Simulation summary

Formula & Space group & Case & lab value & Method & Remark & Result \\
\hline
S & P3₂21 & - & - & DFT (PBE) & - & unit-cell parameter a 5.169 Å; lattice parameter c 4.407 Å \\
ordered Sn₀.₂₅Si₀.₂₅Ge₀.₅(112̄0) slab & R3m & 6.2 Å film, hydrogen-capped & - & PBE+D3(BJ) & - & CBM depth below vacuum 3.2 eV \\
BaSi(001) slab & Cmcm & 10.2 Å film & - & rSCAN & doubtful: it includes the strain energy of another functional's geometry & surface formation energy 0.5 J m-2 \\
EuGe2-type CaSi₂(112̄0) slab & P3̄m1 & 15.5 Å film & - & PBE+D4 & - & density of states within about 0.2 eV of the Fermi energy 0.245 states/eV per atom \\
MoNi(101) slab & P4/mmm & 12.8 Å film & - & DFT (PBEsol) & - & average nearest-neighbor distance 2.555 Å; separation of the film's two opposite outermost atomic planes 10.59 Å; separation of the closest pair of atoms 2.535 Å \\
ordered Ge₀.₈Si₀.₂ & I4̄m2 & - & Ge0.8Si0.2 (diamond, random alloy, Fd-3m): band gap = 0.85 eV (300 K) & DFT (r2SCAN) & - & computed largest eigenvalue gap in the neighborhood of the Fermi level 0.585 eV; computed energy separation between the highest filled and lowest empty states 0.585 eV \\
rhombohedral GeTe & - & - & optical gap = 0.5 eV & PBE0@PBE & doubtful: the k-points may have missed a band edge, or a crossing of bands & computed Eg 1.7 eV \\
ordered Na₀.₅Li₀.₅NbBr₆ & Pc & - & - & PET-OMat-S+D3(BJ) (machine-learned potential) & - & average volume per atom 29 Å3/atom \\
YSc₃InN₅(010) slab & Imm2 & 4.6 Å film & - & DFT (r2SCAN) & - & computed direct band gap 1.474 eV \\
KY₂AgO₄(010) slab & C2/m & 3.4 Å film & - & DFT (PBE) & - & IP 3.8 eV \\
Mo₃SnS₈ & P6̄m2 & Mo-site Re (Re_Mo) (site 2 of 2), 8.33% Re & - & rev-vdW-DF2 & doubtful: the average over energy may be far from the value at the Fermi level itself, and can even change the other way & density of states within about 0.4 eV of the Fermi energy 0.216 states/eV per atom \\
HfPtGe₂(100) slab & Pmn2₁ & 5.7 Å film & - & DFT (PBEsol) & doubtful & density of states within about 0.2 eV of the Fermi energy 0.308 states/eV per atom \\
PdCu5 & C2/m & (100) surface, 12.7 Å film & - & DFT (PBE) & - & surface formation energy 1.4 J m-2 \\
ordered AlSe₀.₅S₀.₅ & - & Al-site Cd (Cd_Al) (next to 1 Al and 3 S) in a sheet, 7.14% Cd & - & r2SCAN+D3(BJ) & doubtful & CBM depth below vacuum 5.6 eV \\
tetragonal LaC₂ & I4/mmm & neutral interstitial C (Cᵢ), 24-atom cell & - & DFT (PBEsol) & - & density of states within about 0.4 eV of the Fermi energy 0.338 states/eV per atom \\
YOI & P4/nmm & - & - & DFT (PBEsol) & doubtful: it includes the strain energy of another functional's geometry & ΔHf -2.9 eV/atom \\
full-Heusler FeCo₂In(110) slab & - & 6.2 Å film & - & DFT (PBE) & - & magnetization M 1.3 Bohr magnetons per atom \\
Ga₃B₄As₇ & Cm & neutral Ga antisite on the B site (Ga_B) (site 3 of 4), 42-atom cell & - & HSE06@PBE & doubtful & computed energy separation between the highest filled and lowest empty states 1.022 eV \\
CeTe & - & (110)-oriented film, about 8 Å thick, with Bi for the outermost Ce & - & DFT (PBEsol) & doubtful & density of states within about 0.2 eV of the Fermi energy 1.297 states/eV per atom; near-EF spin polarization 61.47 % \\
CdS & P3̄m1 & Cd-site Sb (Sb_Cd), 1 in 18 & - & PBE+D3(BJ) & doubtful: it includes the strain energy of another functional's geometry & substitution energy 1.2 eV \\
GaAl₂As₃ & Imm2 & - & - & DFT-LDA & - & computed direct band gap 1.105 eV \\
Nb₂VSn(010) slab & Ama2 & 7.3 Å film & - & DFT-LDA & - & computed Eg 0.0 eV \\
WSSe & P6̄m2 & Se-site Br (Br_Se), 1 in 8 & - & PBE+D3(BJ) & - & unit-cell parameter a 3.205 Å; lattice parameter c 12.60 Å; mean dopant-site bond length (CN = 3) 2.627 Å; per-atom volume change ΔV/V0 0.463 % \\
NbSe2 & R-3m & - & - & r2SCAN+rVV10 & doubtful: it includes the strain energy of another functional's geometry & ΔHf -0.9 eV/atom \\
rock-salt ZnO(001) slab & Fm3̄m & 4.3 Å film & ZnO (P63mc): ionisation energy = 8 eV (approximate) & DFT (PBEsol) & - & IP 5.3 eV \\
SnSiC2 & P-4m2 & N substituting for C, 25% N & - & DFT (r2SCAN) & - & computed largest eigenvalue gap in the neighborhood of the Fermi level 0.980 eV; computed energy separation between the highest filled and lowest empty states 0.000 eV \\
GaAl3N4 & Pm & neutral Ga-on-Al antisite (site 1 of 3), 32-atom cell, from the pure elements & - & DFT (PBEsol) & - & energy of formation 1.8 eV \\
rutile VO2 & P42/mnm & - & - & DFT-LDA & - & magnetization M 0.3 Bohr magnetons per atom \\
ordered Ta₀.₅Nb₀.₅C & C2/m & - & - & DFT (PBEsol) & - & average distance between Ta and its 6 nearest neighbours 2.215 Å \\
MnS & R3̄m & S-site N (N_S), 1 in 14 & - & DFT (PBEsol) & - & substitution energy 0.8 eV \\
ordered Sn₀.₅Ge₀.₅Te₀.₅Se₀.₅ & P1 & - & - & WC & doubtful: it includes the strain energy of another functional's geometry & ΔE_mix vs. Pm SnGeTe₂ and Pm SnGeSe₂ 18.05 meV/atom \\
Na₂CdPb & F4̄3m & neutral Cd vacancy (V_Cd), 32-atom cell, from the pure elements & - & DFT (r2SCAN) & - & energy of formation 0.6 eV \\